As measured, V2O5 (Pmmn) at ambient pressure has a volume of 12.80 Å³/atom (292 K, diffraction).
Q: What does PBE+D3(BJ) give for alpha-V2O5 (Pmmn) (at 1 GPa)?
A: The V/N is 13 Å^3/atom.

Q: What does PBE give for tetragonal Ge2ZrHfO6 (P4/mmm)?
A: The V/N is 14 Å^3/atom.

Q: What does LDA (VWN) give for orthorhombic WMoSi4 (tungsten molybdenum silicide) (Cmme)?
A: The density of states within about 0.4 eV of the Fermi energy is 0.119 states/eV per atom.

Q: What does PBE give for a two-dimensional structure of GaTe (gallium telluride) (under an in-plane biaxial strain of +2.4%)?
A: The lowest zone-centre optic mode frequency (negative when imaginary) is 43.07 cm⁻¹.

Q: What does revPBE give for tetragonal ScGaAlN3 (scandium gallium aluminum nitride) (I4mm)?
A: The V/N is 10 Å^3/atom.

Q: What does GFN1-xTB (tight binding) give for hexagonal-diamond Ge (P63/mmc) (uniaxial strain ∥ [11-20]: -0.75%)?
A: The computed bandgap energy is 0.0 eV.

Q: What does LDA give for trigonal MnPbPAs (P3m1)?
A: The computed bandgap energy is 0.0 eV.

Task: estimate the PBE0 result for Al2AsSb (P3m1) (+3% uniaxial strain along [1-100]).
Answer: computed Eg^dir 1.203 eV

Q: What does PBE+U give for orthorhombic Pb5Ti3Mn2O15 (lead titanium manganese oxide) (Pmm2)?
A: The net spin moment is 0.2 μB per atom.

Q: What does revPBE+D3 give for monoclinic SnGeSi4O12 (C2)?
A: The electron effective mass m* is 0.70 m₀.

Q: What does PET-MAD-S 1.6 (machine-learned potential) give for orthorhombic Ag2CdTl intermetallic (Pmm2)?
A: The lowest zone-centre optic mode frequency (negative when imaginary) is 45.29 cm⁻¹.

Q: What does PBEsol give for hexagonal PbBi5 intermetallic (P-62m) (under 3 GPa pressure)?
A: The volume change is -4.542 %.

Task: estimate the PBE+D3(BJ) result for Hf2ZrS6 (P-3m1) (+3% shear strain between [11-20] and [1-100]).
Answer: average distance from each atom to its closest neighbor 2.534 Å, shortest S nearest-neighbour distance 2.532 Å and d_max from S to its first coordination shell 2.563 Å

Q: What does PBE+D3(BJ) give for 1T-SnSSe (-1% biaxial strain parallel to (0001)) (remark: doubtful)?
A: The reciprocal of the direction-averaged inverse hole effective mass is 0.456 m₀.

Q: What does PBE+D4 give for cubic Li2AuAs (lithium gold arsenide) (Fm-3m) (remark: without LO-TO splitting)?
A: The highest-frequency Γ mode without LO–TO splitting is 373 cm⁻¹.

Task: estimate the SevenNet-l3i5 (machine-learned potential) result for cubic Na2KIrF6 (sodium potassium iridium fluoride) (Fm-3m).
Answer: V/N 18 Å^3/atom